tetragonal C2RuTa (space group P4/mmm)
functional: GGA-PBE
E_f: 0.1 eV per atom

h-BN (space group P6_3/mmc), uniaxial [1-100] strain of -1%
functional: rev-vdW-DF2
lowest zone-centre optic mode frequency (negative when imaginary): 36.03 1/cm

YNbO4 (space group Cmmm)
functional: rSCAN
remark: doubtful: it includes the strain energy of another functional's geometry
E_f: -3.3 eV per atom

tetragonal C2TaW (space group P4/mmm), (001)-plane biaxial strain: +1.5%
functional: PET-OMAD-S (machine-learned potential)
average volume per atom: 11 Å³/atom

TaWS4 (space group P-6m2)
functional: r2SCAN+D3(BJ)
DOS within ~0.2 eV of E_F: 0.387 states/eV per atom

orthorhombic Fe2MnNi9 (space group Cmmm), (100)-plane biaxial strain: +3%
functional: PET-OMat-S (machine-learned potential)
average volume per atom: 12 Å³/atom

rhombohedral ordered Ba0.5Sr0.5TiO3 (space group R3m), (0001)-plane biaxial strain: +1%
functional: PBE+U
electron effective mass m*: 1.10 m₀

tetragonal O4TaY (space group P-4m2)
functional: r²SCAN
remark: doubtful: it includes the strain energy of another functional's geometry
E_f: -3.3 eV per atom
experimental value: O4TaY (M' monoclinic, P2/c): formation enthalpy = -2067 kJ/mol (powder, 298 K, oxide melt solution calorimetry with literature oxide enthalpies)

Cd2ZnSe3 (space group I-4m2), +3% biaxial strain in the (001) plane, other dimensions held
functional: r²SCAN
electron effective mass m*: 0.09 m₀

GeSi5 (space group P2/m)
functional: DFT-LDA
remark: without LO-TO splitting
highest phonon wavenumber at q = 0 (without LO–TO splitting): 513 1/cm

trigonal MoN2Nb (space group P-3m1), (0001)-plane biaxial strain: +2%
functional: PET-MAD-S 1.6 (machine-learned potential)
average volume per atom: 11 Å³/atom

SnGe3Si12 (space group R3m), +1.5% biaxial strain in the (0001) plane
functional: DFT-LDA
strain energy E_s: 5.667 meV atom⁻¹
mean in-plane normal stress in the tension-positive convention: 2.900 GPa

KCu3O2 (space group R-3m)
functional: MACE-MPA-0 (machine-learned potential)
lowest zone-centre optic mode frequency (negative when imaginary): 61.30 1/cm

cubic HfO3Sr
functional: PET-MAD-S 1.6+D3(BJ) (machine-learned potential)
aggregate compressional wave velocity V_P: 6.452 km/s
polycrystalline transverse sound velocity: 3.788 km/s
Debye temperature Θ_D from the average sound velocity: 520.8 K
experimental value: HfO3Sr (orthorhombic perovskite, Pnma): longitudinal speed of sound = 6118 m/s (ceramic, 298 K, 91% dense, ultrasonic pulse-echo), transverse speed of sound = 3531 m/s (ceramic, 298 K, 91% dense, ultrasonic pulse-echo), Debye temperature = 490 K (ceramic, from elastic constants, 91% dense, ultrasonic pulse-echo)

orthorhombic ordered Ta0.5Nb0.5N (space group Imm2)
functional: GGA-PBE
hole conductivity effective mass (directional harmonic mean): 0.159 m₀

SnGe2SiO8 (space group C2/m), +1% uniaxial strain along [001], other dimensions held
functional: rigid-ion Morse (force field)
strain energy E_s: 1.221 meV atom⁻¹
longitudinal stress in uniaxial tension (+) or compression (−): 3.974 GPa

monoclinic Ga6S7 (space group P2_1/m)
functional: GGA-PBEsol
E_f: -0.6 eV per atom

rhombohedral ordered Ta0.5Nb0.5C (space group R-3m)
functional: GGA-PBEsol
lattice constant a: 3.141 angstrom
c: 15.40 angstrom
mass per unit volume: 11.28 g/cc
average nearest-neighbor distance ⟨d_NN⟩: 2.218 angstrom

tetragonal Al2BaO6Ti (space group P4/mmm), fixed BaAl2ZrO6 cell
functional: GGA-PBE
calculated E_g^dir: 0.796 eV

cubic HgNa3 (space group Fm-3m)
functional: LDA+SOC
DOS within ~0.2 eV of E_F: 0.405 states/eV per atom
mean Fermi speed: 7.724 10⁵ m/s

Ag (space group Fm-3m)
functional: rVV10
remark: doubtful
DOS within ~0.2 eV of E_F: 0.279 states/eV per atom

Ni2Cu3 (space group C2/m)
functional: DFT-LDA
remark: doubtful: the average over energy may be far from the value at the Fermi level itself, and can even change the other way
DOS within ~0.2 eV of E_F: 0.825 states/eV per atom

trigonal CFe6Hf3Sn2 (space group P-3m1)
functional: SevenNet-l3i5 (machine-learned potential)
remark: without LO-TO splitting
highest phonon wavenumber at q = 0 (without LO–TO splitting): 886 1/cm

monoclinic NbVW2 (space group C2/m)
functional: GGA-PBE
Voigt–Reuss–Hill shear modulus: 72.19 GPa
E_Hill: 196.6 GPa
highest Γ-point phonon frequency of the simulation cell: 276.4 1/cm
total energy minus that of the P2/m configuration in which 50% of pairs are unlike: -2.780 meV atom⁻¹
Hill-averaged Poisson ratio: 0.362
aggregate compressional wave velocity V_P: 4.993 km/s